According to DFT-PBEsol, titanium orthosilicate [F4̄3m, No. 216] (initial space group F4̄3m) has an ε(0) of 4.9. In the lab, Ti0.5Si0.5O2 (alloy) shows a static permittivity of 23 (sol-gel film calcined at 600 C, 0.5 kHz to 13 MHz, approximate). According to LAK, W2MoSe9 [Cmmm] has a theoretical electronic band gap of 0.00 eV. At the PBE+D3(BJ) level, ordered In₀.₇₅Ga₀.₂₅Se [Cm, No. 8] (+3.6% [010] uniaxial strain) shows a minimum optical phonon frequency ω_min at the Γ point (imaginary modes negative) of 40.15 cm⁻¹. At the rev-vdW-DF2 level, α-Bi₂SeO₅ (-4.5% (100) biaxial strain) shows a volume per atom of 15.3 Å3/atom. In the lab, unstrained Bi2SeO5 (Aem2) shows a volume of 15.91 Å³/atom (293 K, diffraction). At the SevenNet-l3i5 (machine-learned potential) level, SnSi₅C₆ [Cm, No. 8] (+0.75% [001] uniaxial strain) shows a volume per atom of 11.4 Å3/atom. At the DFT-PBE level, Sr₂CaTi₂O₇ [I4mm, No. 107] (+1.5% [001] uniaxial strain) shows an a-axis lattice constant of 3.906 Å, a cell parameter along the c axis of 20.46 Å, a ρ of 4.502 g/cc, an average nearest-neighbor distance ⟨dNN⟩ of 2.105 Å, a shortest Ca nearest-neighbour distance of 2.416 Å and a maximum first-shell bond length around calcium of 2.771 Å. According to DFT-PBE, Zr₂V₂WMo [C2/m, No. 12] has an a-axis lattice constant of 9.088 Å, a lattice constant b of 5.338 Å, a cell parameter along the c axis of 5.278 Å, a ρ of 8.905 g/cc, an average nearest-neighbor distance ⟨dNN⟩ of 2.784 Å and a conventional unit cell angle β of 124.7 degrees. According to DFT-PBEsol, TaC [P63/mmc] has a DOS within ~0.2 eV of EF of 0.402 states/eV per atom and an average vF of 4.861 10⁵ m/s. At the DFT-PBE level, SnZn₄S₃Se₂ [R3m, No. 160] shows a minimum optical phonon frequency ω_min at the Γ point (imaginary modes negative) of -25.96 cm⁻¹. According to DFT-PBE, RuCo₃Si₈ [C2/m, No. 12] has an a-axis lattice constant of 12.72 Å, a lattice constant b of 3.809 Å, a cell parameter along the c axis of 6.708 Å, a ρ of 5.189 g/cc, an average nearest-neighbor distance ⟨dNN⟩ of 2.326 Å and a conventional unit cell angle β of 98.13 degrees. At the PET-OMat-S (machine-learned potential) level, MoRu₂Ni [P6̄m2, No. 187] shows a volume per atom of 13.7 Å3/atom. According to rVV10, pyrite-type palladium diselenide (initially orthorhombic Pbca) has a DOS within ~0.4 eV of EF of 0.589 states/eV per atom, a Voigt–Reuss–Hill shear modulus of 17.00 GPa, an aggregate Young's modulus Y (VRH) of 47.72 GPa, an elastic stiffness coefficient c11 of 97.30 GPa, an elastic stiffness coefficient c12 of 75.23 GPa and an elastic stiffness coefficient c44 of 22.72 GPa.